Ca4PBiBr2 (P2/m)
functional: PET-OMAD-S (machine-learned potential)
average volume per atom: 28.9 Å³ per atom

BiPTe2I2 (Pm)
functional: PBEsol+D3
average volume per atom: 32.5 Å³ per atom

B2 InLa
functional: DFT (r2SCAN)
average volume per atom: 31.0 Å³ per atom

Zn₂Ga₂Sn₂BiSb₅ (C2)
functional: GAM
average volume per atom: 34.5 Å³ per atom

YCuNiP₂ (I4̄m2)
functional: rMS-RPBEl
average volume per atom: 14.6 Å³ per atom

RuCuIn (P4/nmm)
functional: DFT (r2SCAN)
average volume per atom: 15.1 Å³ per atom

SiP (R3m)
functional: r2SCAN+D3(BJ)
average volume per atom: 20.3 Å³ per atom
experiment: SiP (Cmc21): volume = 20.64 Å³/atom (293 K, diffraction)

Hg₂Cd₂SeTe₃ (Fmm2)
functional: optPBE-vdW
average volume per atom: 35.4 Å³ per atom

Al₃B₂P₃N₂ (R3m)
functional: DFT (r2SCAN)
average volume per atom: 13.4 Å³ per atom

PtAl7 (P2/m)
functional: SCAN
average volume per atom: 15.3 Å³ per atom

Li2LaYTe4 (P2/m)
functional: DFT (PBEsol)
average volume per atom: 28.9 Å³ per atom

Heusler TiPd₂Sn
functional: DFT (PBEsol)
average volume per atom: 16.2 Å³ per atom

ZrAl₂Si (I4̄m2)
functional: DFT (PBEsol)
average volume per atom: 16.2 Å³ per atom

Lu₂TiNbGe₂ (P4̄m2)
functional: r2SCAN+D3(BJ)
average volume per atom: 19.6 Å³ per atom

C3Ge3Si2 (Pmm2)
functional: GFN1-xTB (tight binding)
average volume per atom: 15.3 Å³ per atom

SnCdSeTe (Pmn2₁)
functional: r2SCAN+rVV10
average volume per atom: 27.2 Å³ per atom

HgPb₃Se₃Te (R3m), at p = 2 GPa
functional: DFT (PBEsol)
average volume per atom: 25.7 Å³ per atom

MgYPdSi2 (F222)
functional: HISS
average volume per atom: 17.7 Å³ per atom

AgAlS₂ (R3̄m)
functional: AM05
average volume per atom: 19.4 Å³ per atom
experiment: AgAlS2 (P3m1): volume = 18.14 Å³/atom (diffraction)

dreyerite (BiVO₄)
functional: PET-OMat-S (machine-learned potential)
average volume per atom: 14.9 Å³ per atom
experiment: volume = 14.63 Å³/atom (diffraction)

InGa₃P₃As (R3m)
functional: MACE-MPA-0 (machine-learned potential)
average volume per atom: 23.0 Å³ per atom

GdSiO (C2/m), -2% uniaxial strain along [11-20]
functional: DFT (PBEsol)
average volume per atom: 17.2 Å³ per atom

NbRh3Ga2 (P4/mmm)
functional: hybrid DFT (HSE06)
average volume per atom: 14.1 Å³ per atom

TiZn₅Sb (P4/mmm)
functional: DFT (PBEsol)
average volume per atom: 16.9 Å³ per atom

pyrite-type GeN₂
functional: MACE-MPA-0 (machine-learned potential)
average volume per atom: 9.1 Å³ per atom

CsNa₂BiBr₆ (R3), +1.2% equibiaxial strain in (0001)
functional: WC
average volume per atom: 35.8 Å³ per atom

CdI2-type HfSe₂, -2.4% equibiaxial strain in (0001)
functional: DFT (LDA)
average volume per atom: 22.3 Å³ per atom

Sr₃CuAg₂As₃ (R32)
functional: hybrid DFT (HSE06)
average volume per atom: 24.6 Å³ per atom

ZrTaSi (I4/mmm)
functional: hybrid DFT (HSE06)
average volume per atom: 18.1 Å³ per atom

RbLiZnS₂ (C2/c)
functional: optB88-vdW
average volume per atom: 22.5 Å³ per atom

Hf₄PtZn (Cmmm)
functional: PET-OMAD-S (machine-learned potential)
average volume per atom: 19.0 Å³ per atom

hexagonal YSi₂
functional: DFT (r2SCAN)
average volume per atom: 19.1 Å³ per atom
experiment: volume = 17.53 Å³/atom (diffraction)